Cu4MgY(221) slab (space group Cmmm)
functional: DFT-r2SCAN
work function: 3.6 eV

Ni2Sb2Se5 (space group P-3m1)
functional: r2SCAN+rVV10
formation energy: -0.3 eV per atom

ScZn2Ga (space group Cmcm)
functional: DFT-r2SCAN
volume: 17 Å³ per atom

Mo3Te5 (space group C2/m)
functional: r2SCAN+rVV10
density: 7.57 g/cm³
energy above competing phases: 44 meV/atom
cohesive energy: 4.07 eV/atom
states at Fermi level: 0.39 per eV per atom

CaCu4O3 (space group Pc)
functional: DFT-r2SCAN
density: 6.22 g/cm³
energy above competing phases: 58 meV/atom
cohesive energy: 4.42 eV/atom
states at Fermi level: 0.15 per eV per atom

Ba8Ca4Ru4Sb13 (space group P-1)
functional: DFT-r2SCAN
density: 5.67 g/cm³
cohesive energy: 3.78 eV/atom
states at Fermi level: 0.373 per eV per atom

As2TeS2 (space group Cm)
functional: optB86b-vdW
formation energy: 0.0 eV per atom

BiIn3Te6 (space group P21/c)
functional: r2SCAN+rVV10
density: 6.01 g/cm³
energy above competing phases: 25 meV/atom
cohesive energy: 2.91 eV/atom

AlCa3Sb4Sc (space group Pbam)
functional: DFT-r2SCAN
formation energy: -0.9 eV per atom

CCo3Ni3 (space group P-3m1), double counting: fixed, bands: pbesol, kelvin: 600
functional: PBEsol+DMFT at 600 K with a fixed double counting
magnetic ions' share of the states at the poorer edge of the gap by DMFT, taken as 0 if there is no gap or a wide band sets it: 0.00 %

O4RuTi (space group I41md)
functional: r2SCAN+U
formation energy: -2.3 eV per atom

Co2Fe5 (space group R-3m)
functional: DFT-r2SCAN
formation energy: -0.1 eV per atom

Al2STe2 (space group P21/c)
functional: r2SCAN+rVV10
density: 3.94 g/cm³
energy above competing phases: 41 meV/atom
cohesive energy: 3.85 eV/atom

AsCsRb2 (space group Fm-3m)
functional: DFT-r2SCAN
shear modulus: 7 GPa
Young's modulus: 19 GPa

B2Co4FeSi(110) slab (space group I4/mcm)
functional: DFT-r2SCAN
surface energy: 2.2 J/m²

Cu2O6RuW (space group P-1)
functional: DFT-r2SCAN
density: 6.97 g/cm³
energy above competing phases: 68 meV/atom
cohesive energy: 5.28 eV/atom

C3N6Ti2(11-20) slab (space group R-3c)
functional: DFT-r2SCAN
work function: 4.3 eV

LiLu2TaO6 (space group Pmn21)
functional: DFT-r2SCAN
density: 8.25 g/cm³

rhombohedral Sb2Se3 (space group R-3m), no spin
functional: r2SCAN+rVV10
volume: 27 Å³ per atom
experiment: Sb2Se3 (Pnma): volume = 26.92 Å³/atom (diffraction)

CrCu2O5 (space group I41/a)
functional: DFT-r2SCAN
calculated least direct gap: 0.85 eV

NbRuSn (space group F-43m)
functional: DFT-r2SCAN
volume: 20 Å³ per atom

CoFe5GeP2 (space group Pm)
functional: r2SCAN with spin-orbit coupling in second variation
orbital moment of the most magnetic atom in r2SCAN: 0.046 μB

KNbTe2 (space group R-3m), j: 0.1, double counting: fixed, bands: pbesol, kelvin: 600
functional: PBEsol+DMFT at 600 K with J = 0.1 eV and a fixed double counting, paramagnetic
paramagnet's gap by DMFT: 0.0 eV
mass enhancement by DMFT: 1.27
electronic heat capacity coefficient γ by DMFT, per formula unit: 6.8 mJ/(mol K²)
paramagnet's largest lasting local moment along one axis by DMFT: 0.32 μB
largest instantaneous local moment along one axis by DMFT: 1.68 μB

GaTi4SbO12 (space group Fdd2), (310) surface
functional: DFT-r2SCAN
ionization energy: 7.9 eV

Ag2CuTe4V (space group P-42m)
functional: DFT-HSE06
calculated band gap: 1.1 eV

GdAsO3 (space group Cm)
functional: DFT-r2SCAN
remark: the magnetic order is undecided
largest atomic moment: 6.86 μB
magnetisation: 0.36 T
lead of parallel spins over the best other order: -2 meV per magnetic atom

Co6InN3 (space group Cmcm)
functional: DFT-r2SCAN
remark: the magnetic order is undecided
largest atomic moment: 2.06 μB
magnetisation: 0.73 T
size of the spin polarisation at Fermi level: 65 %
lead of parallel spins over the best other order: 0.0 meV per magnetic atom

Si7Ti3 (space group Cmcm)
functional: DFT-r2SCAN
magnetic moment: 0.0 μB per atom

AlNbO6Sn (space group P2), non-spin-polarized
functional: r2SCAN+U+rVV10
density: 5.83 g/cm³

FeLaMn2O9Sr2 (space group P-3c1)
functional: r2SCAN+U
magnetic moment: 0.0 μB per atom

As2Ta (space group C2/m)
functional: DFT-r2SCAN
volume: 18 Å³ per atom

BiSe5Sr2Y (space group C2)
functional: DFT-r2SCAN
magnetic moment: 0.0 μB per atom